formula, symmetry, case, method, remark, result, experiment
Ag5FCl4, I4/mmm, -, r2SCAN, -, calculated min. direct gap 1.570 eV, -
Hf5SSe9, P3m1, -, HLE17, -, CBM effective mass 0.59 m_e, -
Zr3Co3Zn2Hg, Amm2, "Pm ordering, 50% unlike pairs", r2SCAN, -, formation enthalpy -0.23 eV atom⁻¹, -
ZrWGe, P4/nmm, -, HSE06, -, calculated band-gap energy 0.00 eV, -
In3GaAl2P6, C222, -, SevenNet-l3i5 (machine-learned potential), without LO-TO splitting, maximum zone-center phonon frequency (no LO-TO splitting) 395 cm⁻¹, -
plutonium trihydride, P63/mmc, -, HISS, -, net magnetization 1.25 μ_B/atom, -
dry ice (carbon dioxide), -, -, r2SCAN+D3(BJ), without LO-TO splitting, maximum zone-center phonon frequency (no LO-TO splitting) 2395 cm⁻¹, "CO2 (alpha-CO2 (cubic), Pa-3): highest zone-centre phonon = 2344 cm⁻¹ (film, 65 K, infrared transmission spectroscopy)"
MgCd3SSe3, P3m1, -4.5% biaxial strain in the (0001) plane, r2SCAN, -, calculated min. direct gap 1.329 eV, -
Pt2Ag3, I4/mmm, -, AM05, -, D(E) averaged from about 0.2 eV below to about 0.2 eV above E_F 0.497 states/eV per atom, -
sodium manganese dioxide, P2/c, "+1.5% [001] uniaxial strain, lateral dimensions fixed", HSE06, -, net magnetization 0.00 μ_B/atom, -
TaRhCoPt, Pmmm, "+1% uniaxial strain along [001], other dimensions held", PBEsol+SOC, -, D(E) averaged from about 0.2 eV below to about 0.2 eV above E_F 0.533 states/eV per atom; max. atomic spin moment m_s 0.699 Bohr magnetons; largest absolute orbital contribution to an atom's magnetic moment 0.019 Bohr magnetons, -
Ti6C3N2, C2/m, -3% isotropic strain within the (010) plane, GFN1-xTB (tight binding), -, strain-induced change in total energy 22.24 meV/atom; direction-averaged in-plane stress σ_ip (positive for tension) -12.24 GPa, -
Pt5Ni2, I4/mmm, uniaxial strain ∥ [110]: +1%, PBEsol, -, D(E) averaged from about 0.2 eV below to about 0.2 eV above E_F 1.728 states/eV per atom; spin polarisation near the Fermi level -14.16 %; max. atomic spin moment m_s 0.591 Bohr magnetons; strain-induced change in total energy 0.789 meV/atom; axial stress under uniaxial loading (tensile positive) 1.846 GPa, -
Ga5PAs2Sb2, I-4m2, -, PBEsol, -, elastic modulus C44 46.85 GPa; Poisson's ratio (Hill) 0.249; empirical Vickers hardness estimate 5.705 GPa; longitudinal wave speed c_L in a polycrystal 4.638 km s⁻¹; shear sound speed (polycrystalline) 2.680 km s⁻¹; θ_D from the mean sound velocity 305.4 K, -
Sr3Ni2O5, Cmmm, -, r2SCAN, -, a-axis lattice constant 3.821 Å; lattice parameter b 20.65 Å; c-axis lattice parameter 3.446 Å; ρ_calc 5.620 g/cc; average nearest-neighbour interatomic distance 2.089 Å, -
SrPdP, P63/mmc, -, PBEsol, -, wavenumber of the lowest-lying optical phonon at the Brillouin zone centre (negative if imaginary) 75.01 cm⁻¹, -
Ti2CoAl4, Cm, -, PET-OMat-S (machine-learned potential), -, volume per atom 15.1 A^3/atom, -
Na2ScCoO4, P2/m, -, r2SCAN, -, formation enthalpy -2.32 eV atom⁻¹, -
silver phosphate, P-43n, uniaxial strain ∥ [001]: +0.8%, HSE06, -, calculated min. direct gap 1.910 eV; median optical transition energy 10.60 eV; strain-induced change in total energy 0.111 meV/atom; axial stress under uniaxial loading (tensile positive) 0.408 GPa, -
WTiSn2Se8, C2/m, +1% isotropic strain within the (001) plane, vdW-DF-C09, "doubtful: the average over energy may be far from the value at the Fermi level itself, and can even change the other way", D(E) averaged from about 0.4 eV below to about 0.4 eV above E_F 0.510 states/eV per atom, -
bcc niobium, -, -, ADP (force field), -, volume per atom 17.7 A^3/atom, volume = 18.56 Å³/atom (diffraction)
Cd2SnS3, C2/m, C2/m order, r2SCAN, -, volume per atom 21.7 A^3/atom, -
Rb2MnFeC6N6, Fm-3m, -, AM05, -, net magnetization 0.06 μ_B/atom, -
Ta5Ru, Cmmm, -, GAM, -, volume per atom 17.4 A^3/atom, -
Fe2Pd3Pt2Ni, Pmm2, -, r2SCAN-L, doubtful, D(E) averaged from about 0.2 eV below to about 0.2 eV above E_F 0.830 states/eV per atom, -
Ta2W3N5, Amm2, -1% isotropic strain within the (001) plane, r2SCAN, -, volume per atom 10.3 A^3/atom, -
La2MnPt3As4, P-4m2, "collinear AFM, moments changing sign from one (100) plane to the next", r2SCAN, -, D(E) averaged from about 0.4 eV below to about 0.4 eV above E_F 0.329 states/eV per atom; max. atomic spin moment m_s 3.994 Bohr magnetons; energy relative to the FM-initialized state 15.46 meV per Mn atom, -
NaCl-type gallium telluride, -, uniaxial strain ∥ [001]: -0.75%, r2SCAN, -, D(E) averaged from about 0.2 eV below to about 0.2 eV above E_F 0.393 states/eV per atom; avg. Fermi velocity v_F 11.42 10⁵ m/s; strain-induced change in total energy 0.153 meV/atom; axial stress under uniaxial loading (tensile positive) -0.457 GPa, -
A15 vanadium-gallium, Pm-3n, "collinear AFM, moments changing sign from one (111) plane to the next", r2SCAN, doubtful: it includes the strain energy of another functional's geometry, ΔE with respect to the FM-initialized state 12.60 meV per V atom, -
MnPd8, I4/mmm, spins alternating (001) planes, HSE12s, -, calculated band-gap energy 0.00 eV, -
C2N2Te3, Pnma, -, GW (G0W0@r2SCAN), -, calculated band-gap energy 3.08 eV, -
CdZn6Se7, R3m, -, Stillinger-Weber (force field), -, modulus of rigidity (Hill average) 28.43 GPa; isotropic Young's modulus in the Voigt–Reuss–Hill (VRH) scheme 74.08 GPa; elastic modulus C11 108.3 GPa; elastic modulus C12 45.29 GPa; elastic modulus C13 39.36 GPa; elastic modulus C33 99.21 GPa, -